Simulation summary

When V_O^× (next to 3 Mg and 3 Zn) in Mg2ZnO3 in P-3m1, #164 (supercell size: 24 atoms) is calculated with B3LYP+D3(BJ), the calculated widest gap near the Fermi level is 3.373 eV and the calculated gap between filled and empty levels is 3.373 eV. We ran HSE06 hybrid DFT on a neutral O interstitial in Sc2GaN3 in P-3m1 (24-atom cell) and found that its calculated widest gap near the Fermi level is 2.372 eV and its calculated gap between filled and empty levels is 2.372 eV. When V_Se^× (site 2 of 2) in ε-InSe (supercell size: 32 atoms) is calculated with vdW-DF-C09 (remark: doubtful), the calculated widest gap near the Fermi level is 0.354 eV. Experimentally, undoped InSe (P-6m2) has a band gap of 1.31 eV (4 K, near-band-edge photoluminescence peak). We ran DFT (PBE) on GaAl5Sb6 in P3m1, #156 and found that its calculated widest gap near the Fermi level is 0.574 eV and its calculated gap between filled and empty levels is 0.574 eV. We ran DFT (PBEsol) on V_P^× in zinc-blende InP (supercell size: 32 atoms) and found that its calculated widest gap near the Fermi level is 0.751 eV and its calculated gap between filled and empty levels is 0.000 eV. In experiments on undoped InP (zinc blende, F-43m), the band gap is 1.34 eV (300 K). When Sn_Zn (site 3 of 4) in ordered Mg0.5Zn0.5O in P3m1, #156 (sublattice concentration 1/12) is calculated with r2SCAN meta-GGA, the calculated widest gap near the Fermi level is 1.454 eV and the calculated gap between filled and empty levels is 1.454 eV. In the lab, Mg0.5Zn0.5O (alloy, P63mc) shows a band gap of 4.5 eV (film). We ran DFT (PBE) on V_N^× (next to 3 Ge) in ordered Ge2.5Si0.5N4 in I-4, #82 (supercell size: 28 atoms) and found that its calculated widest gap near the Fermi level is 0.671 eV and its calculated gap between filled and empty levels is 0.000 eV. We ran DFT-LDA on Cu_Li in wurtzite LiBr (sublattice concentration 1/18) and found that its calculated widest gap near the Fermi level is 3.096 eV and its calculated gap between filled and empty levels is 3.096 eV. In experiments on undoped LiBr (NaCl structure, Fm-3m), the band gap is 7.95 eV. When γ-Mg2GeO4 is calculated with DFT (PBEsol), the calculated widest gap near the Fermi level is 3.231 eV and the calculated gap between filled and empty levels is 3.231 eV. As measured, Mg2GeO4 (spinel, Fd-3m) has an optical gap of 5.1 eV (film, spectroscopic ellipsometry). When double perovskite Sr2AlTaO6 in Fm-3m is calculated with vdW-DF-cx, the calculated widest gap near the Fermi level is 3.580 eV and the calculated gap between filled and empty levels is 3.580 eV. When LiAg3O2 in Ibam, #72 is calculated with HSE06@PBE, the calculated widest gap near the Fermi level is 1.704 eV and the calculated gap between filled and empty levels is 1.704 eV. We ran HSE06 hybrid DFT on SrLa2S2Se2 in Cc, #9 and found that its calculated widest gap near the Fermi level is 2.828 eV and its calculated gap between filled and empty levels is 2.828 eV. We ran HSE06@PBE on a neutral O interstitial in spinel ZnGa2O4 in Fd-3m (28-atom cell) and found that its calculated widest gap near the Fermi level is 3.048 eV and its calculated gap between filled and empty levels is 3.048 eV. When Se substituting for Br in CdI2-type MgBr2 in P-3m1 (under -0.5% of biaxial strain in the (0001) plane, 1 in 18) is calculated with HSE06@PBE, the calculated widest gap near the Fermi level is 3.487 eV, the calculated gap between filled and empty levels is 1.477 eV, the net spin moment of the cell is 1 μB and the largest spin moment on one atom is 0.323 μB. In the lab, undoped MgBr2 (P-3m1) shows a band gap of 8.2 eV. We ran HSEsol on Ga_Ti in cubic perovskite SrTiO3 (sublattice concentration 1/8) and found that its calculated widest gap near the Fermi level is 3.129 eV and its calculated gap between filled and empty levels is 0.000 eV. In the lab, undoped SrTiO3 (Pm-3m) shows a band gap of 3.2 eV (powder, photoelectrochemical photocurrent spectrum). We ran HSE06@PBE on Zn3AlGaO6 in R3m and found that its calculated widest gap near the Fermi level is 2.935 eV and its calculated gap between filled and empty levels is 2.935 eV. We ran HSE06 hybrid DFT on V_Lu^× (site 2 of 2) in Lu2TaNbO8 in P2, #3 (supercell size: 24 atoms) and found that its calculated widest gap near the Fermi level is 2.356 eV, its calculated gap between filled and empty levels is 1.665 eV, its net spin moment of the cell is 3 μB and its largest spin moment on one atom is 0.471 μB. We ran HSE06 hybrid DFT on V_N^× (site 8 of 8) in ZrGe2Si3N8 in Pm, #6 (supercell size: 42 atoms) (remark: doubtful: a missing or small moment may come from starting with too little spin, or none) and found that its calculated widest gap near the Fermi level is 1.948 eV, its calculated gap between filled and empty levels is 0.000 eV, its net spin moment of the cell is 0.000 μB and its largest spin moment on one atom is 0.000 μB. When CuPt-ordered Ga2PAs in R3m is calculated with DFT (PBEsol), the calculated widest gap near the Fermi level is 0.587 eV and the calculated gap between filled and empty levels is 0.587 eV. Experiment gives Ga2PAs (alloy, F-43m) a band gap of 2.0 eV (300 K). We ran r2SCAN meta-GGA on Zn2SiO4 in I-42d, #122 and found that its calculated widest gap near the Fermi level is 3.401 eV and its calculated gap between filled and empty levels is 3.401 eV. When Zn2SiO4 (willemite, R-3) is measured, the band gap is 5.4 eV. When Sb substituting for Sn (site 3 of 3) in Sn3GeO8 in Pmmm (1 in 6) is calculated with rSCAN, the calculated widest gap near the Fermi level is 0.884 eV and the calculated gap between filled and empty levels is 0.000 eV. When As_Te in AgTlTe in Pnma, #62 (sublattice concentration 1/8) is calculated with DFT-LDA, the calculated widest gap near the Fermi level is 0.389 eV and the calculated gap between filled and empty levels is 0.000 eV. We ran HSE06 hybrid DFT on chalcopyrite AgGaSe2 and found that its calculated widest gap near the Fermi level is 1.311 eV and its calculated gap between filled and empty levels is 1.311 eV. Measurements on it find a band gap of 1.83 eV. We ran DFT (PBE) on Zr substituting for Y (4-fold site) in LaY2LuO6 in P3m1 (1 in 6) and found that its calculated widest gap near the Fermi level is 3.562 eV and its calculated gap between filled and empty levels is 0.000 eV. We ran HSE06 hybrid DFT on As substituting for Se in rock-salt MgSe in Fm-3m (1 in 27) and found that its calculated widest gap near the Fermi level is 1.668 eV, its calculated gap between filled and empty levels is 0.533 eV, its net spin moment of the cell is 1 μB and its largest spin moment on one atom is 0.283 μB. When undoped MgSe (zinc blende, F-43m) is measured, the band gap is 4.05 eV (300 K). We ran DFT (PBE) on O substituting for S in zinc-blende ZnS in F-43m (1 in 16) and found that its calculated widest gap near the Fermi level is 1.682 eV and its calculated gap between filled and empty levels is 1.682 eV. In the lab, undoped ZnS (β, zincblende, F-43m) shows a band gap of 3.84 eV. When P_Al^× (3-fold site) in Ga2AlN2P in Cm, #8 (supercell size: 24 atoms) is calculated with HSE06 hybrid DFT, the calculated widest gap near the Fermi level is 0.417 eV and the calculated gap between filled and empty levels is 0.417 eV. When ordered LiCl0.5Br0.5 in R-3m, #166 is calculated with HSE06+D3(BJ), the calculated widest gap near the Fermi level is 6.275 eV and the calculated gap between filled and empty levels is 6.275 eV. When In_Al (site 1 of 5) in ordered AlP0.2As0.8 in R3m, #160 (sublattice concentration 1/15) is calculated with HSE06@PBE, the calculated widest gap near the Fermi level is 1.981 eV and the calculated gap between filled and empty levels is 1.981 eV. We ran DFT (PBEsol) on a vanadium dopant on a S site in CsRbSCl6 in F-43m, #216 (sublattice concentration 1/4) and found that its calculated widest gap near the Fermi level is 1.021 eV and its calculated gap between filled and empty levels is 0.000 eV. When P substituting for C in Al2CS in R3m (under -3.6% of biaxial strain in the (0001) plane (on the ordered crystal's own axes), 1 in 7) is calculated with DFT (PBE), the calculated widest gap near the Fermi level is 0.566 eV and the calculated gap between filled and empty levels is 0.000 eV. We ran DFT (PBE) on Cs_K in ordered K0.5Rb0.5H in P4/mmm, #123 (sublattice concentration 1/8) and found that its calculated widest gap near the Fermi level is 2.650 eV and its calculated gap between filled and empty levels is 2.650 eV.